First-principles data

| Crystal | Space group | Case | Functional | Remark | Result | experimental value |
|---|---|---|---|---|---|---|
| TaVO5 | P21/m | +3.6% biaxial strain in the (001) plane | HSE06 | - | calculated smallest direct gap 3.490 eV | - |
| trigonal Ca2SrF6 | P-3m1 | - | r2SCAN | - | calculated smallest direct gap 7.947 eV | - |
| rhombohedral Ti7C3N4 | R3m | +1.5% (11-20) biaxial strain | r2SCAN | - | volume 10.0 Å³ per atom | - |
| Ba3SrHf2O8 | Amm2 | - | MACE-MPA-0 (machine-learned potential) | - | formation energy -3.30 eV per atom | - |
| trigonal MoZr2CN2 | P3m1 | - | PBEsol | - | calculated band gap 0.00 eV | - |
| YAl2Si2 | P-3m1 | - | SCAN | - | volume 19.9 Å³ per atom | volume = 20.06 Å³/atom (diffraction) |
| Bi2FeNiO6 | R3 | - | PBE+U | - | magnetic moment 0.20 μB per atom | - |
| monoclinic MgNaBO3 | C2/c | -1% strain applied along the [100] axis | HSE06@PBE | - | calculated band gap 5.40 eV | - |
| orthorhombic CuAgO | Cmme | +2.4% strain applied along the [001] axis | PBE | - | energy relative to the unstrained cell -0.067 meV/atom | - |
| ZrWO5 | Pm | -1% biaxial strain in the (001) plane | rev-vdW-DF2 | - | hole mass (harmonic mean over directions) 1.774 m_e; energy relative to the unstrained cell 2.449 meV/atom; mean in-plane stress, positive in tension -2.977 GPa | - |
| Pt | Fm-3m | - | PBE | - | bulk modulus 256 GPa | bulk modulus = 288.4 GPa (extrapolated to 0 K) |
| tetragonal TiHfSn2O6 | P4/mmm | - | PBEsol | - | lattice constant a 4.017 Å; lattice constant c 7.946 Å; density 7.251 g/cm³; mean distance to the nearest neighbour 2.123 Å | - |
| tetragonal YSc2N3 | I4/mmm | - | r2SCAN | - | volume 12.6 Å³ per atom | - |
| tetragonal Ga4Na | I4/mmm | -1.2% (001) biaxial strain | MACE-MPA-0 (machine-learned potential) | without LO-TO splitting | highest zone-center phonon 220 cm⁻¹ | - |
| PbZrO3 | Pm-3m | at 20 GPa | HSEsol | - | calculated band gap 3.38 eV | - |
| cubic WFe7 | Im-3m | - | MACE-MPA-0 (machine-learned potential) | without LO-TO splitting | highest zone-center phonon 261 cm⁻¹ | - |